DFT results

formula  symmetry  system  method  remark  result  measured
ordered Ge0.3Si0.7  R3m  Al substituting for Ge (Al_Ge) (site 2 of 3), 1 in every 9 substituted  PBEsol  -  calculated widest gap near the Fermi level 0.305 eV; calculated gap between filled and empty levels 0.000 eV  Ge0.3Si0.7 (alloy, amorphous): optical gap 1.5 eV (film, hydrogenated (a-Si1-xGex:H))
GeSc2Te4  -  Ga substituting for Ge in a sheet, 1 in 4  PBEsol  -  calculated widest gap near the Fermi level 0.444 eV; calculated gap between filled and empty levels 0.000 eV  -
FeSbO4  Cmmm  F substituting for O (F_O) (next to 1 Fe and 2 Sb), 1 in every 16 substituted  r2SCAN+rVV10  -  calculated widest gap near the Fermi level 1.137 eV; calculated gap between filled and empty levels 0.000 eV  -
anatase TiO2  I41/amd  neutral O vacancy, 30-atom cell  HSEsol  doubtful: the moment doesn't fit the electron count, so bands are partly filled on this k-mesh  calculated widest gap near the Fermi level 3.352 eV; calculated gap between filled and empty levels 0.000 eV; net spin moment of the cell 1.75 μB; largest spin moment on one atom 0.156 μB  undoped TiO2 (anatase, I41/amd): band gap 3.26 eV
rock-salt CsF  Fm-3m  K substituting for Cs (K_Cs), 1 in every 16 substituted  HSE06@PBE  -  calculated widest gap near the Fermi level 7.377 eV; calculated gap between filled and empty levels 7.377 eV  undoped CsF (rock salt, Fm-3m): band gap 9.8 eV (mostly low-temperature values)
CdMg2O3  I-4m2  -  HSE06  -  calculated widest gap near the Fermi level 2.935 eV; calculated gap between filled and empty levels 2.935 eV  -
zinc-blende ZnO  -  -  LDA  -  calculated widest gap near the Fermi level 0.514 eV; calculated gap between filled and empty levels 0.514 eV  band gap 3.27 eV (zinc blende)
Al5PAs2Sb2  Cm  -  PBEsol  -  calculated widest gap near the Fermi level 0.886 eV; calculated gap between filled and empty levels 0.886 eV  -
ordered Sc0.5In0.5N  Amm2  neutral In monovacancy (V_In) (site 3 of 3), 24 atoms/cell  optB88-vdW  -  calculated widest gap near the Fermi level 0.886 eV; calculated gap between filled and empty levels 0.000 eV  -
Bi2O2Se  I4/mmm  -  PBEsol  -  calculated widest gap near the Fermi level 0.438 eV; calculated gap between filled and empty levels 0.438 eV  -
ordered Ge0.125Si0.875  R3m  B substituting for Si (B_Si) (site 6 of 7), 1 in every 28 substituted  PBE  -  calculated widest gap near the Fermi level 0.444 eV; calculated gap between filled and empty levels 0.000 eV  -
ordered Cd0.25Zn0.75O  R3m  Li substituting for Zn (Li_Zn) (site 2 of 3), 1 in every 12 substituted  PBE+D3(BJ)  -  calculated widest gap near the Fermi level 0.538 eV; calculated gap between filled and empty levels 0.000 eV  Cd0.25Zn0.75O (alloy, P63mc): band gap 2.46 eV (film, near-band-edge luminescence)
GaAlO3  R3c  Ge substituting for Al (Ge_Al), 1 in every 8 substituted  LDA  -  calculated widest gap near the Fermi level 3.204 eV; calculated gap between filled and empty levels 0.000 eV  GaAlO3 (alloy, R-3c): band gap 6.45 eV (film, XPS energy-loss onset)
ScGa2AlN4  P-42m  Y substituting for Al, 1 in 4  HSE06  -  calculated widest gap near the Fermi level 3.545 eV; calculated gap between filled and empty levels 3.545 eV  -
trigonal Te  P3121  -  TPSS  -  calculated widest gap near the Fermi level 0.222 eV; calculated gap between filled and empty levels 0.222 eV  band gap 0.33 eV (hexagonal)
ordered Mg0.25Zn0.75O  Cm  N substituting for O (N_O) (site 1 of 4), 1-in-16 doping, with -2.4% equibiaxial strain parallel to (11-20)  r2SCAN+D3(BJ)-ATM  -  calculated widest gap near the Fermi level 0.784 eV; calculated gap between filled and empty levels 0.675 eV  Mg0.25Zn0.75O (alloy, wurtzite, P63mc): band gap 3.8 eV (film, 300 K, optical absorption)
GaAl2N3  Cmc21  -  LDA  -  calculated widest gap near the Fermi level 3.389 eV; calculated gap between filled and empty levels 3.389 eV  GaAl2N3 (alloy, P63mc): band gap 4.87 eV (film, optical transmittance and reflectance)
ordered In0.625Ga0.375Se0.625S0.375  P1  -  HSEsol  -  calculated widest gap near the Fermi level 1.354 eV; calculated gap between filled and empty levels 1.354 eV  -
rutile SnO2  P42/mnm  with +3% equibiaxial strain applied parallel to (001)  LDA  doubtful  calculated widest gap near the Fermi level 0.875 eV; calculated gap between filled and empty levels 0.875 eV  unstrained SnO2 (rutile, P42/mnm): band gap 3.5 eV
LiLu4AlSe8  F-43m  neutral Se monovacancy (V_Se) (next to 1 Al), 28 atoms/cell  PBEsol+D3(BJ)  -  calculated widest gap near the Fermi level 0.816 eV; calculated gap between filled and empty levels 0.816 eV  -
ordered GaSe0.75S0.25  Imm2  neutral Ga monovacancy (V_Ga) (site 1 of 4), 32 atoms/cell  optB88-vdW  doubtful: the moment doesn't fit the electron count, so bands are partly filled on this k-mesh  calculated widest gap near the Fermi level 0.782 eV; calculated gap between filled and empty levels 0.000 eV  -
Na3AuS2  R-3c  Zn substituting for Au (Zn_Au), 1 in every 4 substituted  PBE  -  calculated widest gap near the Fermi level 1.989 eV; calculated gap between filled and empty levels 0.000 eV  -
ordered AlP0.5Sb0.5  P-4m2  Zn substituting for Al (Zn_Al), 1 in every 16 substituted  PW91  -  calculated widest gap near the Fermi level 0.385 eV; calculated gap between filled and empty levels 0.000 eV  -
ZnSiN2  R3m  neutral H in an interstitial position (H_i), 28 atoms/cell  r2SCAN+D3(BJ)  -  calculated widest gap near the Fermi level 1.245 eV; calculated gap between filled and empty levels 0.000 eV  -